Simulation summary

We ran PBEsol on SrCuBi in P4/nmm, tetragonal and found that its formation energy from the elements is -0.5 eV/atom.

We ran PBEsol on Rb2TlAs in Amm2, orthorhombic and found that its formation energy from the elements is -0.3 eV/atom.

We ran HSE06 on CaAl2O4 in P21/m and found that its atomic volume is 10 Å^3/atom. Measurements on CaAl2O4 (P21/c) find a volume of 12.73 Å³/atom (diffraction).

We ran r2SCAN on pyrochlore Lu2V2O7 (2 GPa) and found that its magnetic moment per atom is 0.2 μB per atom. In experiments on Lu2V2O7 (Fd-3m), the net moment is 0.176 μB/atom (at 5 K, by magnetisation measurements, on a polycrystal).

We ran PET-OMat-S (machine-learned potential) on CoNi5Al in I4mm, tetragonal and found that its K_0 is 186 GPa.

We ran r2SCAN on CsTlRuBr6 in F-43m, cubic and found that its formation energy from the elements is -1.1 eV/atom.

We ran HSE06 on MgZn4Se4Te in R3m, rhombohedral (fixed CdZn4Se4Te cell) and found that its theoretical electronic band gap is 1.3 eV.

We ran r2SCAN on Ta5Mn in Cmmm (-4.5% biaxial strain in the (001) plane) and found that its maximum first-shell bond length around tantalum is 3.379 Å and its (001) out-of-plane strain is 5.175 %.

We ran HSE06 on CaAu2Sn7 in I4/mmm, tetragonal and found that its theoretical electronic band gap is 0.0 eV.

We ran r2SCAN on Ti3Ni4 in R-3, rhombohedral (9 GPa) and found that its atomic volume is 12 Å^3/atom. When Ti3Ni4 (R-3) at ambient pressure is measured, the volume is 13.23 Å³/atom (diffraction).

We ran PBEsol on BaCrMoO6 in Cm, monoclinic and found that its N(E) within ~0.2 eV of E_F is 0.419 states/eV per atom, its spin polarisation of the electronic states near the Fermi level is 99.69 % and its maximum spin magnetic moment on a single atom is 1.335 μB.

When CB4Cl6O in R3m, rhombohedral (+3% [0001]/[11-20] shear strain) is calculated with rVV10, the E(ε) − E(0) is 0.258 meV per atom and the shear stress τ is 0.132 GPa.

When C12H9NOS2 in P21/c, monoclinic (2 GPa) is calculated with HSE06+D3(BJ) (remark: without LO-TO splitting), the highest phonon wavenumber at q = 0 (without LO–TO splitting) is 3323 1/cm.

When AgNiSn in F-43m, cubic is calculated with PBEsol, the frequency of the lowest Γ-point optical mode (negative values denote imaginary frequencies) is 138.2 1/cm.

When Ga4Al2AsSb5 in C2, monoclinic (biaxial ε_∥ = +1%, (001) plane) is calculated with PBEsol, the atomic volume is 28 Å^3/atom.

When Mn2Ir4TlAl in P4/mmm, tetragonal is calculated with PET-OMat-S (machine-learned potential) (remark: not the ground state), the atomic volume is 15 Å^3/atom.